Calculated properties

- MnSnGe(100) [P4/nmm], 8.6 Å film: GGA-PBE (remark: not the ground state) theoretical band gap 0.0 eV
- PbCdSeTe(11-20) [R3m], 6.4 Å film: DFT-LDA (remark: doubtful: it includes the strain energy of another functional's geometry) E_surf 0.4 J/m2
- zinc telluride (ZnTe), (110) film, about 9 Å thick, with S for the outermost Te: GGA-PBE mean nearest-neighbor separation 2.427 Å, vertical distance between the top and bottom atoms 6.049 Å, substituent–host NN distance in the slab 2.325 Å
- ordered W0.5Mo0.5Te2 [Pm]: PBE+D3(BJ) lattice parameter a 6.291 Å, unit cell dimension b 3.475 Å, c-axis lattice parameter 13.35 Å, density 9.011 g/cm3, mean nearest-neighbor separation 2.732 Å, lattice parameter β (conventional cell) 93.89 degrees
- SnGeSb2Te5 [Cm], (010) surface, 6.1 Å film: GGA-PBE theoretical minimum direct band gap 0.658 eV
- TiMoN2(11-20) [P-6m2], 8.6 Å film: DFT-LDA density of states N(E) averaged over approximately E_F ± 0.2 eV 0.671 states/eV per atom
- ordered Ge1.5Si1.5N4 [P-6], substitutional Al on the Si site (Al_Si), 1 in 6: GGA-PBEsol (remark: doubtful: the moment doesn't fit the electron count, so bands are partly filled on this k-mesh) theoretical widest gap in the density of states around E_F 3.017 eV, theoretical ε(lowest unoccupied) − ε(highest occupied) 0.000 eV
- MoSeTe [P6_3mc], sheet, 1 layer: r²SCAN (remark: doubtful) EA 3.4 eV
- α-TiCl3 [R-3]: rev-vdW-DF2 cell volume per atom 22 A^3/atom; vs experiment: volume = 24.04 Å³/atom (diffraction)
- spinel cadmium indium oxide [Fd-3m], neutral Cd vacancy (V_Cd), 28-atom cell: GGA-PBEsol average outward movement of the atoms coordinating the defect site 0.107 Å, maximum change in position of a host atom 0.114 Å
- beta-potassium bismuth disulfide(11-20), 8.3 Å film: GGA-PBE E_surf 0.3 J/m2
- Hg2PbSnS4 [Cmmm]: GGA-PBEsol density of states N(E) averaged over approximately E_F ± 0.4 eV 0.245 states/eV per atom, maximum phonon frequency at Γ (simulation cell) 243.5 cm-1
- GaB2P3 [I-4m2], substitutional Ge on the P site (Ge_P) (next to 2 B), 1 in 15: RPBE (remark: doubtful: it includes the strain energy of another functional's geometry) substitution energy E_sub 1.1 eV
- diarsenic triselenide (As2Se3) [C2/m], sheet, 2 layers: DFT-LDA cleavage energy E_cl 0.4 J/m2
- WRuO4 [Cmmm], (100) surface, 10.1 Å film: GGA-PBE (remark: doubtful: it includes the strain energy of another functional's geometry) E_surf 1.5 J/m2
- Ta2Mo3(010) [Fmmm], 4.6 Å film: EAM (force field) E_surf 2.1 J/m2
- α′-digallium trisulfide [Cc]: GGA-PBE lattice parameter a 11.45 Å, unit cell dimension b 6.565 Å, c-axis lattice parameter 7.148 Å; vs experiment: a = 11.121, b = 6.409, c = 7.012 Å (powder, synchrotron X-ray diffraction, on the paper's own axes)
- ordered Zr0.5Ti0.5GeSi [C2]: PET-MAD-S 1.6 (machine-learned potential) Voigt–Reuss–Hill shear modulus 76.60 GPa, Young's modulus E in the Hill approximation 186.4 GPa, Poisson's ratio (Hill) 0.216, longitudinal sound velocity v_l (polycrystalline) 6.043 km/s, polycrystalline shear wave velocity 3.635 km/s, elastic-constant Debye temperature T_D 472.5 K
- Ti2Te2P, substitutional B on the P site (B_P) in a sheet, 25% B: r²SCAN electron work function 5.1 eV
- LiFeSSe [P3m1], (11-20) surface, 7.0 Å film: GGA-PBEsol (remark: doubtful: it includes the strain energy of another functional's geometry) E_surf 0.1 J/m2
- stannic selenide (SnSe2), sheet: HSE theoretical band gap 1.5 eV
- C54 titanium disilicide(001) [Fddd], 8.4 Å film: GGA-PBEsol density of states N(E) averaged over approximately E_F ± 0.2 eV 0.704 states/eV per atom
- ordered Si0.5Ge0.5C [P4/mmm]: GFN1-xTB (tight binding) density of states N(E) averaged over approximately E_F ± 0.4 eV 0.215 states/eV per atom, Voigt–Reuss–Hill shear modulus 154.1 GPa, Young's modulus E in the Hill approximation 369.6 GPa, ΔH_mix relative to GeC (Fm-3m) and SiC (Fm-3m) -39.58 meV/atom
- ordered Ge0.5Si0.5O2 [Cc], substitutional Al on the Si site (Al_Si), 25% Al: GGA-PBE theoretical widest gap in the density of states around E_F 3.845 eV, theoretical ε(lowest unoccupied) − ε(highest occupied) 0.000 eV